LAK predicts that Ba [Fm-3m, cubic] has a volume of 70 Å³/atom. Experiment gives Ba (Im-3m) a volume of 63.44 Å³/atom (300 K, diffraction).

Stillinger-Weber (force field) gives CdZnSeTe [I-4m2] a volume of 28 Å³/atom.

MACE-MPA-0 (machine-learned potential) predicts that KInClBr [P4mm] has a volume of 31 Å³/atom.

SevenNet-0 (machine-learned potential) predicts that HfZr2N3 [I4/mmm] has a volume of 12 Å³/atom.

SevenNet-0 (machine-learned potential) predicts that HfZrTi2Se8 [C222, orthorhombic] has a volume of 25 Å³/atom.

MACE-MPA-0 (machine-learned potential) gives Hf2Zr3O10 [C2/m, monoclinic] a volume of 11 Å³/atom.

optB88-vdW predicts that CuInNCl [R3m, rhombohedral] has a volume of 16 Å³/atom.

LDA gives HfZrN2 [P-6m2, hexagonal] a volume of 11 Å³/atom.

SevenNet-0 (machine-learned potential) gives Cd4S2TeSe [Amm2, orthorhombic] a volume of 30 Å³/atom.

PBEsol predicts that MnP-type FeP [Pnma] has a volume of 11 Å³/atom. As measured, it has a volume of 11.80 Å³/atom (diffraction).

PET-MAD-S 1.6 (machine-learned potential) gives Ga4Al2N3As3 [P3m1] (-2% biaxial strain in the (0001) plane) a volume of 16 Å³/atom.

MACE-MPA-0 (machine-learned potential) gives Ti8Si5Ge3 [C2/m, monoclinic] (biaxial ε_∥ = -1%, (100) plane) a volume of 15 Å³/atom.